First-principles data

Formula; Symmetry; System; Functional; Remark; Result; observed
Ti2PbO2; I4/mmm; -; r²SCAN; -; "lattice parameter along the a axis 3.503 angstrom; c-axis lattice parameter 12.08 angstrom; ρ_calc 7.506 g/cm3; nearest-neighbor distance averaged over all atoms 2.250 angstrom; average distance d_avg from Ti to the 4 nearest atoms 2.013 angstrom"; -
ZnTe; -; +0.5% uniaxial strain along [111]; LDA+SOC; -; atomic volume 27 Å³/atom; unstrained ZnTe (F-43m): volume = 28.22 Å³/atom (diffraction)
MgLa2Y; P4mm; -; SOGGA; -; lowest zone-centre optic mode frequency (negative when imaginary) 68.02 cm^-1; -
Sc4NiCu3; P4/mmm; -; optB86b-vdW; -; atomic volume 16 Å³/atom; -
Ta2W2Cu; C2/m; -; PET-MAD-S 1.6 (machine-learned potential); -; "GH 67.58 GPa; Young's modulus (Voigt–Reuss–Hill average) 181.4 GPa; Poisson's ratio (Hill) 0.342; polycrystalline longitudinal elastic wave velocity vl 4.152 km s⁻¹; shear sound speed (polycrystalline) 2.033 km s⁻¹; Debye temperature from elastic wave velocities 269.2 K"; -
Ti6P; P-31m; -; HSE06; without LO-TO splitting; highest Γ-point phonon frequency 478 cm^-1; -
MgZrIrAl; F-43m; -; PET-MAD-S 1.6 (machine-learned potential); -; formation energy -0.6 eV per atom; -
Ba4MgTe5; R-3m; -; PBEsol; -; "lowest zone-centre optic mode frequency (negative when imaginary) 33.85 cm^-1; one-third of the trace of the high-frequency dielectric tensor 6.915; orientation-averaged phonon thermal conductivity at 300 K 1.379 W/m-K; phonon thermal conductivity perpendicular to the c-axis at 300 K 1.120 W/m-K; lattice thermal conductivity parallel to c (300 K) 1.896 W/m-K; direction-averaged lattice contribution to the thermal conductivity at 300 K with every element isotopically pure 1.386 W/m-K"; -
Be3ZnS3Te; R3m; -; HSE06; -; formation energy -0.9 eV per atom; -
AlHf4N4; I4/m; -; r²SCAN; -; lowest zone-centre optic mode frequency (negative when imaginary) 107.2 cm^-1; -
WTiSi2; P4mm; -; PBEsol; -; Debye temperature from elastic wave velocities 520.6 K; -
double perovskite NaLa2TaO6; -; -; r²SCAN; without LO-TO splitting; highest Γ-point phonon frequency 737 cm^-1; -
MgY2O4; Cmce; -; mBJ; -; calculated band gap 5.3 eV; -
Ti3Ir2Pt; P4/mmm; +2.4% biaxial strain in the (001) plane; LDA; -; atomic volume 15 Å³/atom; -
AlAs; -; -; r²SCAN; -; formation energy -0.6 eV per atom; formation enthalpy = -27.8 kcal/mol, or -0.603 eV/atom (298 K)
Li2SiSe3; Cc; -; SevenNet-l3i5 (machine-learned potential); -; formation energy -0.9 eV per atom; -